When Hf1 Ni2 O5 (space group R32, no. 155) is calculated with r²SCAN+U, the computed electronic band gap is 1.47 eV. We ran HSE on O4 Si1 Zn2 (space group Imma, no. 74) and found that its computed electronic band gap is 4.56 eV. Experimentally, O4 Si1 Zn2 (willemite, R-3) has a band gap of 5.4 eV. We ran r²SCAN on Cu2 Mg2 O3 (space group P4/mmm, no. 123) and found that its computed electronic band gap is 0.00 eV. When K₃Mg₄Ga₄(NO)F₂₄·H₂O (space group P1, no. 1) (start: HSE06) is calculated with GW (G₀W₀@HSE06), the computed electronic band gap is 7.42 eV. We ran GW (G₀W₀@HSE06) on ordered Cd₀.₇₅Zn₀.₂₅Te (space group P4̄3m, no. 215) and found that its computed electronic band gap is 2.09 eV. When Ga1 La1 O6 W1 (space group P3̄1c, no. 163) is calculated with r²SCAN, the computed electronic band gap is 3.31 eV. We ran r²SCAN+rVV10 on La2 N2 S2 Si1 (space group P2₁, no. 4) and found that its computed electronic band gap is 1.79 eV. When CuGe2O5 (space group Pmma) is calculated with r²SCAN+rVV10, the computed electronic band gap is 1.76 eV. We ran r²SCAN on Mg3Zn2O5 (space group Cmc21) and found that its computed electronic band gap is 2.96 eV. When Ga1 W1 (space group Cmce, no. 64) is calculated with r²SCAN, the computed electronic band gap is 0.00 eV. We ran HSE on Bi2 Mn2 O3 Se2 (space group I4/mmm, no. 139) and found that its computed electronic band gap is 0.72 eV. When magnesite (MgCO₃) (space group R3̄c, no. 167) is calculated with r²SCAN+U, the computed electronic band gap is 5.82 eV. We ran r²SCAN+rVV10 on 1T-NbTe₂ (space group P3̄m1, no. 164) and found that its computed electronic band gap is 0.00 eV. In the lab, NbTe2 (C2/m) shows a band gap of 0 eV (a metal, no gap). We ran r²SCAN+rVV10 on LiMnSb (space group P4/nmm) and found that its computed electronic band gap is 0.77 eV. We ran r²SCAN on C3 Zr4 (space group I4₁/acd, no. 142) and found that its computed electronic band gap is 0.00 eV. We ran HSE on Al1 B1 Ba1 F2 O3 (space group P6̄2c, no. 190) and found that its computed electronic band gap is 8.30 eV. In the lab, Al1 B1 Ba1 F2 O3 (P-62c) shows an optical gap of 7.52 eV (UV absorption edge).